Computed values

Sr2SnO3F2 [P4/nmm]; GGA-PBEsol; theoretical band gap 1.76 eV
orthorhombic tetraarsenic triselenide [Pnma]; PET-OMat-S+D3(BJ) (machine-learned potential) (remark: without LO-TO splitting); highest phonon wavenumber at q = 0 (without LO–TO splitting) 271 cm^-1
Nb3Rh [Pm-3n], +1% uniaxial strain along [110]; r2SCAN+SOC; density of states N(E) averaged over approximately EF ± 0.2 eV 0.659 states/eV per atom; ΔE vs. the undeformed cell 1.161 meV/atom; uniaxial stress (+ tensile, − compressive) 2.144 GPa
cubic Ca3PbO5 [P-43m]; r²SCAN; enthalpy of formation -2.23 eV per atom
hexagonal MgAgBi [P63mc]; LDA (VWN); density of states N(E) averaged over approximately EF ± 0.2 eV 0.243 states/eV per atom
GeSi11C2 [R3m], -1.6% uniaxial strain along [0001]; GGA-PBEsol; mean atomic volume 17.1 Å³ per atom
BaLi2AgZn [I4mm]; r²SCAN; min. optical phonon freq. at Γ (imag. as negative) 75.34 cm^-1
trigonal MgMn2O8 [P-3m1]; r2SCAN+D3(BJ) (remark: doubtful); hole eff. mass (directional harmonic avg.) 2.565 m_0
CuAgCdGeS2Te2 [P1]; r²SCAN; enthalpy of formation -0.33 eV per atom
B8 aluminum arsenide, biaxially strained by +2.4% in the (0001) plane, cell otherwise fixed; HSE; density of states N(E) averaged over approximately EF ± 0.2 eV 0.136 states/eV per atom; ΔE vs. the undeformed cell 13.20 meV/atom; average in-plane normal stress (+ tensile, − compressive) 4.757 GPa
Ba3Ti2Se6 [I4/mmm]; r²SCAN (remark: doubtful); mean atomic volume 29.5 Å³ per atom
orthorhombic PtAuCuZn [Pmmm]; GGA-PBEsol; enthalpy of formation -0.30 eV per atom
cubic dinickel phosphide [Fm-3m]; PET-OMat-S (machine-learned potential); mean atomic volume 12.0 Å³ per atom [measured: Ni2P (P-62m): volume = 11.17 Å³/atom (diffraction)]
ZrNb2ReS8 [P3m1], +1.6% biaxial strain in the (0001) plane; PBEsol+DMFT; long-time d-shell moment in the paramagnet (maximum over sites) 0.307 μB; largest unscreened (instantaneous) d-shell local moment 1.702 μB; m*/m_band 1.174
ScIn3Ga2N6 [P3m1]; HSE; theoretical minimum direct band gap 1.776 eV
rhombohedral KSbTe2 [R3m]; HSE; mean atomic volume 35.7 Å³ per atom
LiRhS2 [P-3m1]; PET-OMat-S (machine-learned potential); bulk modulus 74 GPa
tetragonal MnCuZn6 [P4/mmm]; HISS (remark: without LO-TO splitting); highest phonon wavenumber at q = 0 (without LO–TO splitting) 212 cm^-1
hexagonal LiVTe2 [P63/mmc]; r²SCAN; min. optical phonon freq. at Γ (imag. as negative) 36.07 cm^-1
trigonal Sn2As2Te5 [P-3m1], biaxially strained by +2% in the (0001) plane, cell otherwise fixed; rVV10 (remark: without LO-TO splitting); highest phonon wavenumber at q = 0 (without LO–TO splitting) 156 cm^-1
chalcopyrite copper aluminum sulfide; HSE; mean atomic volume 18.7 Å³ per atom [measured: volume = 18.38 Å³/atom (diffraction)]
Al7As5Sb2 [R3m]; HISS; conduction-band effective mass 0.32 m_0
hexagonal beryllium nitride [P63/mmc], biaxially strained by +2.4% in the (0001) plane, cell otherwise fixed; HSE; theoretical band gap 4.69 eV [measured: Be3N2 (Ia-3): band gap = 3.8 eV (film, ellipsometry)]
monoclinic Ta2Nb3W [Cm]; HSE; theoretical band gap 0.00 eV